DFT results

According to r2SCAN+SOC, Nb4Co3Ir (I4/mmm) (-4.5% uniaxial deformation along [110], cell otherwise fixed) has a calculated band gap E_g of 0.00 eV.
At the HSE06 level, Rb2Zn2AsSb (P-6m2) shows a calculated band gap E_g of 0.31 eV.
According to r2SCAN+D3(BJ), CrIrS (Cmcm) has a calculated band gap E_g of 0.00 eV.
At the PBEsol+DMFT level, Ta2FeCoCu4 (Cmmm) shows a calculated band gap E_g of 0.00 eV.
At the SG4 level, Cs2O8IBr (I-4m2) shows a calculated band gap E_g of 2.57 eV.
At the HSE06 level, RhPb2 (I4/mcm) shows a calculated band gap E_g of 0.00 eV. In experiments on it, the band gap is 0 eV (C16, a metal, no gap).
According to HISS, In3NO3 (R-3m) has a calculated band gap E_g of 2.13 eV.
According to HSE06, Y2Co2Te (P-6m2) has a calculated band gap E_g of 0.00 eV.
At the HSE06 level, A15 Cr3Ir shows a calculated band gap E_g of 0.00 eV. When it is measured, the band gap is 0 eV (a metal, no gap).
According to HSE06, LaWN3 (P2_1/m) has a calculated band gap E_g of 2.69 eV. Experiment gives LaWN3 (R3c) a band gap of 1.2 eV (powder).
At the HSE06 level, Sc2HfN (Immm) ((001) plane strained biaxially by -1.2%) shows a calculated band gap E_g of 0.00 eV.
At the PBEsol level, Ga2STe2 (Imm2) shows a calculated band gap E_g of 1.29 eV.
According to LAK, MgScZr (I4mm) has a calculated band gap E_g of 0.00 eV.
At the HSE06 level, AlBN2 (R3m) (3 GPa) shows a calculated band gap E_g of 4.56 eV.
At the HSE06 level, Cs2HgFBr3 (Immm) shows a calculated band gap E_g of 2.40 eV.
According to r2SCAN, Pb3CdSe2Te2 (R3m) has a calculated band gap E_g of 0.82 eV.
At the HSE06 level, Ru5Ga (Cmmm) (on the lattice of Fe5Ga) shows a calculated band gap E_g of 0.00 eV.
At the HISS level, Lu3C (Immm) shows a calculated band gap E_g of 0.00 eV.
At the HSE06 level, ordered BaTe0.25Se0.75 (R-3m) shows a calculated band gap E_g of 2.47 eV.
At the SCAN+rVV10 level, MgSiO3 (C2/m) shows a calculated band gap E_g of 5.38 eV. In experiments on MgSiO3 (enstatite, Pbca), the band gap is 8.8 eV (300 K, normal-incidence specular reflectance).
According to r2SCAN-L, AgInSe2 (R-3m) (+1.5% uniaxial strain along [1-100]) (remark: doubtful: the gap is so narrow that the bands may be crossed or inverted) has a calculated band gap E_g of 0.05 eV. Experimentally, unstrained AgInSe2 (chalcopyrite, I-42d) has a band gap of 1.24 eV.
At the MS2 level, ordered In0.25Ga0.75As (I-42m) (3 GPa) shows a calculated band gap E_g of 0.76 eV. Measurements on In0.25Ga0.75As (alloy, F-43m) find a band gap of 1.18 eV (film, strained on GaAs, optical measurement).
According to HISS, BaAs2Sb (C2/m) has a calculated band gap E_g of 0.91 eV.
According to r2SCAN, IrCu3Ag2 (P-3m1) has a calculated band gap E_g of 0.00 eV.